Computed values

[PW91] WTi3O8 (space group Cmmm, orthorhombic), neutral O vacancy (site 3 of 3), 24-atom cell, from the pure elements: formation energy = 5.5 eV
[PW91] Ga2AlN3 (space group Cm, monoclinic), neutral Al self-interstitial, 36-atom cell: calculated widest gap near the Fermi level = 1.251 eV, calculated gap between filled and empty levels = 0.143 eV [lab value: Ga2AlN3 (alloy, P63mc): band gap = 4.09 eV (film, photoluminescence peak)]
[PBEsol] Ca2ZnN2 (space group I4/mmm, tetragonal) (remark: doubtful): mean electronic relative permittivity = 6.453, long-wavelength refractive index (mean over directions) = 2.540
[PBEsol] YInAsBr3 (space group Pmmm, orthorhombic): density of states within about 0.4 eV of the Fermi level = 0.380 states/eV per atom, energy of mixing from Y2AsBr3 and In2AsBr3 in the P4/mmm structure = -3.167 meV/atom
[PET-OMAD-S+D3(BJ) (machine-learned potential)] CsAlBr4 (space group Pnma, orthorhombic): formation energy = -1.7 eV/atom
[HSE06@PBE] ordered Ga0.2Al0.8P (100) (space group Imm2, orthorhombic), 7.7 Å film: ionization potential = 6.2 eV
[vdW-DF-C09] FeTi2S4 (001) (space group C2/m, monoclinic), 5.1 Å film: density of states within about 0.2 eV of the Fermi level = 0.694 states/eV per atom
[PBEsol] Ca2GaTaO6 (space group I4/m, tetragonal): density = 6.153 g/cm³, mean distance to the nearest neighbour = 2.058 Å, lattice constant a = 5.421 Å, lattice constant c = 7.838 Å, mean distance from Ca to its 12 nearest neighbours = 2.746 Å